First-principles data

Boltzmann equation in PET-OMAD (on a structure that the potential relaxed and DFT didn't) gives ScGaSe2S in Pmn21 (temperature: 300) a mean free path above which phonons carry half of the heat at 300 K (Boltzmann transport, machine-learned potential) of 34.0 nm. HSE06 gives trigonal GaGeHSr in P3m1, #156 a net spin moment of 0.0 Bohr magnetons per atom. PBEsol, from the Fermi surface predicts that tetragonal CsP$_{2}$Pt$_{3}$Ru in P4/nmm, #129 has an average unscreened plasma frequency of 3.12 eV. r2SCAN+rVV10 gives tetragonal Ta$_{2}$Te in P4/nmm, #129 an E$_{exf}$ of 32.3 meV Å⁻². r2SCAN+rVV10 gives trigonal GeMgTe$_{3}$Zn in P3m1, #156 a net spin moment of 0.0 Bohr magnetons per atom. r2SCAN gives trigonal CNb$_{2}$ in P-3m1, #164 a phonon-limited resistivity at 300 K along the most conductive direction (r2SCAN) of 20.81 uOhm cm. r2SCAN predicts that ScAgBe4 intermetallic in P-6m2 has a density ρ of 4.23 g/cm³, a cohesive energy of 3.74 eV/atom and a Fermi-level density of states of 0.323 per eV per atom. r2SCAN predicts that hexagonal CaHgSn in P6$_{3}$mc, #186 has a current spin polarization P (majority minus minority) of 0.0 %, a smallest unscreened plasma frequency for any polarisation direction of 1.09 eV, a largest principal value of the plasma frequency tensor of 1.71 eV, a ρ$_{0λ}$ of 103.1 10⁻¹⁶ Ω m², a resistivity times electron mean free path along the axis where the product is smallest of 85.3 10⁻¹⁶ Ω m² and a worst-axis ρλ product of 177.2 10⁻¹⁶ Ω m². phonons alone in PBEsol, at 300 K predicts that orthorhombic In$_{2}$Lu in Cmmm, #65 has an electron λ$_{mfp}$(300 K) of 10.0 nm. r2SCAN predicts that orthorhombic GeMg$_{2}$Se$_{4}$ in Pnma, #62 (remark: without LO-TO splitting) has a top zone-centre optical mode of 319 cm⁻¹. r2SCAN, from the optical spectrum gives monoclinic IrRh$_{4}$Sc in C2/m, #12 an ω$_{p}$,intra of 4.08 eV. strained cells' levels (r2SCAN, without spin-orbit coupling) gives ZnBe3Se4 in I-42m (temperature: 300, bands: hse06, carriers: holes, doping: 19) a deformation potential constant for holes of 1.7 eV. r2SCAN+rVV10 gives Ca(SCN)2 in C2/c a computed energy band gap of 3.8 eV. r2SCAN gives monoclinic As$_{6}$HfK$_{2}$O$_{12}$ in P2$_{1}$/c, #14 a V/N of 19 Å³/atom. r2SCAN+rVV10 gives In2ZrBr3Cl3 in R3 a computed Kane energy at the minimum direct band gap of 0.23 eV. r2SCAN+rVV10 predicts that tetragonal ClIK in I4/mmm, #139 (remark: without LO-TO splitting) has a top zone-centre optical mode of 205 cm⁻¹. a Pourbaix diagram (r2SCAN, with tabulated energies of ions and oxides) predicts that monoclinic BeMg$_{4}$O$_{25}$Si$_{10}$ in Cc, #9 (pH: 7) has a Pourbaix decomposition energy at pH 7 and 1.23 V of 0.11 eV/atom, a dissolved plus gaseous atom fraction on an O- and H-free basis (pH = 7, E = 1.23 V) of 93 % and a V(O-containing solid products)/V(parent) at pH 7, E = 1.23 V of 0.0. r2SCAN with spin-orbit coupling predicts that rhombohedral As$_{2}$HgK$_{4}$ in R-3m, #166 has an E$_{inv}$ (r2SCAN, negative for inverted bands) of 1.13 eV. DD-r2SCANH with spin-orbit coupling gives monoclinic Ac$_{2}$CaO$_{3}$Te in C2/m, #12 a computed energy band gap of 3.7 eV. r2SCAN+rVV10 gives monoclinic Hg$_{2}$O$_{4}$S in C2, #5 a density ρ of 6.87 g/cm³, a decomposition energy (negative if stable) of 34 meV per atom and a cohesive energy of 3.32 eV/atom. r2SCAN+rVV10 predicts that InS in Pbca has a mean refractive index change per unit pressure of 198.64 10⁻³ per GPa, a max. stress optical coefficient (SOC) of 131.08 per TPa, a largest longitudinal-mode acousto-optic figure of merit of 1006.44 10⁻¹⁵ s³/kg and a highest value of the Brillouin figure n⁷p²/(ρv) of 6116 10⁻⁹ m² s/kg. r2SCAN gives trigonal PbTe$_{2}$Zn in P3m1, #156 a density ρ of 6.69 g/cm³, a decomposition energy (negative if stable) of 68 meV per atom and a cohesive energy of 2.68 eV/atom. phonons alone in r2SCAN, at 300 K predicts that C15 MgZn$_{2}$ in Fd-3m, #227 has a r2SCAN electron mean free path at 300 K of 24.2 nm. r2SCAN predicts that tetragonal ordered Hf$_{0.5}$Zr$_{0.5}$F$_{4}$ in P-4, #81 has a computed smallest direct band-gap energy E$_{g}$,dir of 5.97 eV. the Bethe-Salpeter equation (on r2SCAN's bands) predicts that trigonal Br$_{6}$CeLi$_{2}$ in P-31m, #162 has an E$_{b}$^BSE (lowest singlet exciton) of 1.166 eV, an E(first bright exciton) − E(S$_{1}$) of 225 meV, a total oscillator strength per unit volume of the lowest-energy bright exciton of 0.20 per nm³ and an exciton singlet–triplet splitting of 3.9 meV. r2SCAN gives LiBiF4 in I41/a (temperature: 300) a max. principal κ$_{L}$ (300 K, BTE, r2SCAN) of 2.33 W/mK, a lattice thermal conductivity along the least conductive direction at 300 K (BTE, r2SCAN) of 1.95 W/mK, a max-to-min anisotropy ratio of the phonon thermal conductivity at 300 K from r²SCAN BTE calculations of 1.20, an isotropic average of the lattice thermal conductivity tensor at 300 K without isotopic disorder (phonon Boltzmann equation, r2SCAN meta-GGA) of 2.08 W/mK, a mean relative phonon linewidth at 300 K (r2SCAN) of 6.5 % and a wave-like tunneling fraction of the lattice thermal conductivity at 300 K calculated with r2SCAN of 27 %. r2SCAN gives NaVMoO6 in P21/m a high-frequency dielectric constant ε$_{∞}$ of 3.93, a lowest zone-centre optical mode frequency of 60 cm⁻¹, a highest zone-centre phonon wavenumber with the longitudinal-optical (LO) correction of 1029 cm⁻¹, a lowest IR-active phonon frequency of 64 cm⁻¹ and a zero-frequency birefringence of 2.26. r2SCAN+rVV10 predicts that cubic La$_{3}$OSn in Pm-3m, #221 has a density ρ of 7.17 g/cm³, a decomposition energy (negative if stable) of -13 meV per atom, a cohesive energy of 5.52 eV/atom and a Fermi-level density of states of 0.89 per eV per atom. HSE06 predicts that RbTeO2F in Cm has a computed energy band gap of 3.7 eV. HSE06 with spin-orbit coupling predicts that trigonal BaPbSn in P-3m1, #164 has a signed inversion gap at the HSE06 level (positive if normal, negative if inverted) of -2.19 eV. r2SCAN+rVV10 predicts that rhombohedral Cd$_{5}$Hg$_{6}$Sr$_{3}$Te$_{2}$ in R-3m, #166 has a ΔE$_{f}$ of -0.6 eV/atom. r2SCAN gives orthorhombic BaClO$_{2}$Sb in Cmcm, #63 a largest principal effective mass of holes of 22.25 mₑ, a splitting between the top two valence bands at the VBM of 1.26 eV, a minimum energy separation to the next conduction band for states near the CBM of 0.90 eV, a smallest energy separation to the next band among states near the valence band maximum of 1.19 eV, an energy separation between the CBM and the opposite-spin conduction band edge of 0.00 eV and a magnitude of the exchange splitting of the valence band edge of 0.00 eV.